DFT results

When Ti6SnN [R-3m, no. 166] is calculated with r2SCAN meta-GGA, the interband ε2 (0.5 eV) is 37, the interband ε2 (0.75 eV) is 36, the interband ε2 (1 eV) is 29, the interband ε2 (1.25 eV) is 30, the interband ε2 (1.5 eV) is 27 and the interband ε2 (2 eV) is 32. When CaPdSn3 [I4mm, no. 107] is calculated with r2SCAN meta-GGA, the nearest neighbours (Pd–Sn) is 2.58 Å and the nearest neighbours (Ca–Sn) is 3.49 Å. We ran r2SCAN meta-GGA on TaNbSn [I4mm] and found that its theoretical band gap is 0.00 eV. We ran r2SCAN meta-GGA on Sc4TiAs5 [I4/m, no. 87] and found that its unscreened plasma energy of free electrons is 3.16 eV, its least unscreened plasma energy over polarisations is 3.09 eV, its lowest plasmon is 17.73 eV, its sunlight absorbed by an opaque piece is 56 %, its daylight through a 10 nm film is 29 % and its width of hyperbolic range is 0.00 eV. We ran r2SCAN+U on NaCuPd2F8 [C2/m, no. 12] and found that its net moment is 0.00 μB per atom. When C14H16O2 [P21, no. 4] is calculated with r2SCAN+rVV10 shifted to the HSE06 gap, the refractive index at 589 nm (along a) is 1.67, the refractive index at 589 nm (along b) is 1.74 and the refractive index at 589 nm (along c) is 1.81. When Li4Sr3P4 [Immm] is calculated with r2SCAN+SOC, the r2SCAN gap with the coupling is 0.44 eV. When TaIrSe4 [Cm] is calculated with r2SCAN+rVV10, the bulk modulus is 46 GPa. When Ti2Cr4C3As3 [C2/c, no. 15] is calculated with r2SCAN meta-GGA, the largest spin moment within a sphere is 1.91 μB and the best other order less best altermagnet is -132 meV per magnetic atom. We ran r2SCAN meta-GGA on Ni2SnP [Pnma, no. 62] and found that its mean Bader basin volume (Ni) is 11.7 Å³, its mean Bader basin volume (Sn) is 19.8 Å³ and its mean Bader basin volume (P) is 14.8 Å³. We ran r2SCAN meta-GGA on Cr3C2 [Cmcm] and found that its bulk modulus is 237 GPa. Experiment gives Cr3C2 (Pnma) a bulk modulus of 319 GPa (polycrystal, ultrasonic interferometry). When AgAuIn4 [P4/mmm, no. 123] is calculated with r2SCAN meta-GGA (remark: metallic, and in good metals electrons carry most of the heat), the electronic thermal conductivity by Wiedemann Franz at 300 K is 83 W/(m K), the bulk over shear modulus is 3.01, the longitudinal sound speed is 3.15 km/s, the transverse sound speed is 1.51 km/s, the mean sound speed is 1.70 km/s, the Debye temperature is 175 K and the minimum lattice thermal conductivity is 0.41 W/(m K). We ran r2SCAN meta-GGA on antiperovskite La3InC and found that its elastic constant (C11) is 111 GPa, its elastic constant (C12) is 32.9 GPa and its elastic constant (C44) is 38.9 GPa. We ran r2SCAN meta-GGA on La2C2Se [C2/c, no. 15] and found that its shear modulus is 31.9 GPa, its Young's modulus is 83.5 GPa, its Poisson ratio is 0.31, its density is 5.77 g/cm³, its hydrostatic bulk modulus is 73.6 GPa and its universal anisotropy index is 2.3. When Mg3Au5 [Cmmm] is calculated with r2SCAN meta-GGA, the mean Bader basin volume (Mg) is 5.6 Å³ and the mean Bader basin volume (Au) is 24.5 Å³. We ran r2SCAN+rVV10 on Tl2CuBr3Cl [Immm, no. 71] and found that its energy of formation is -0.79 eV per atom. We ran r2SCAN meta-GGA on Al5S8 [F-43m, no. 216] and found that its net moment is 0.08 μB per atom. We ran r2SCAN+U on MgVO3 [Cmcm, no. 63] and found that its electron mass (along c) is 1.7 m_e, its electron mass (along a) is 32 m_e and its electron mass (along b) is 39 m_e. We ran r2SCAN meta-GGA on Ba2Sr2Au3 [I213, no. 199] and found that its electrons per atom (filled shells, Ba 5p) is 6.0, its band centre from the Fermi level (filled shells, Ba 5p) is -14.39 eV, its electrons per atom (filled shells, Au 5d) is 9.9 and its band centre from the Fermi level (filled shells, Au 5d) is -4.71 eV. We ran r2SCAN+rVV10 on AgInSeS [Cc] and found that its elastic constant (C11) is 73.2 GPa, its elastic constant (C12) is 35.6 GPa, its elastic constant (C13) is 45.4 GPa, its elastic constant (C22) is 78.0 GPa, its elastic constant (C23) is 48.7 GPa and its elastic constant (C33) is 59.7 GPa. When Cr12P7 [P-6] is calculated with r2SCAN meta-GGA, the states at the Fermi level is 0.45 per eV per atom. We ran r2SCAN meta-GGA on Au2In2Ga [P21/m] and found that its states at Fermi level with spin-orbit coupling is 0.37 per eV per atom. We ran r2SCAN+rVV10 shifted to the HSE06 gap on RbPaSe2Cl [P21/m, no. 11] and found that its theoretical onset above band gap is 0.07 eV, its onset of direct absorption at 10 per μm is 4.55 eV, its direct absorption at 589 nm is 0.00 per μm and its efficiency of an ideal solar cell 0.5 μm thick by direct absorption is 11.6 %. When FrCuAlF6 [Imma, no. 74] is calculated with r2SCAN meta-GGA, the electron mass (along a) is 7.4 m_e. When SrAu5Sn2 [Immm, no. 71] is calculated with r2SCAN meta-GGA, the states at Fermi level with spin-orbit coupling is 0.35 per eV per atom. When CaPtAl2Si [I4mm, no. 107] is calculated with r2SCAN meta-GGA, the field gradient Vzz (Ca) is 2.06 ×10²¹ V/m², the field gradient's asymmetry (Ca) is 0.00, the quadrupole coupling size (Ca) is 2.03 MHz, the highest NQR line (Ca) is 0.435 MHz, the field gradient Vzz (Al) is 2.06 ×10²¹ V/m² and the field gradient's asymmetry (Al) is 0.02. We ran r2SCAN meta-GGA on BaCoRhGe2 [I-4m2] and found that its elastic constant (C11) is 135 GPa, its elastic constant (C12) is 46.5 GPa, its elastic constant (C13) is 46.8 GPa, its elastic constant (C33) is 70.4 GPa, its elastic constant (C44) is 47.4 GPa and its elastic constant (C66) is 58.8 GPa. When C10H10N2O7S2Zn2 [C2/c, no. 15] is calculated with r2SCAN+rVV10, the mean electron mass is 7.50 electron masses. When K2(H6TeO6)(SeO4) [C2/c, no. 15] is calculated with r2SCAN meta-GGA, the shear modulus is 11.3 GPa, the Young's modulus is 29.8 GPa, the Poisson ratio is 0.31, the density is 3.05 g/cm³, the hydrostatic bulk modulus is 26.0 GPa and the universal anisotropy index is 2.9. We ran r2SCAN meta-GGA on Nb2Mn3Ga [C2] (remark: metallic, and in good metals electrons carry most of the heat) and found that its bulk over shear modulus is 1.27, its longitudinal sound speed is 5.66 km/s, its transverse sound speed is 3.51 km/s, its mean sound speed is 3.87 km/s, its Debye temperature is 468 K and its minimum lattice thermal conductivity is 1.2 W/(m K). When Y2Co2Sn2C [C2/m] is calculated with r2SCAN meta-GGA, the energy of formation is -0.45 eV per atom. When gamma-YH3 [P-3c1, no. 165] is calculated with r2SCAN meta-GGA, the mean Bader basin volume (Y) is 13.7 Å³ and the mean Bader basin volume (H) is 8.2 Å³.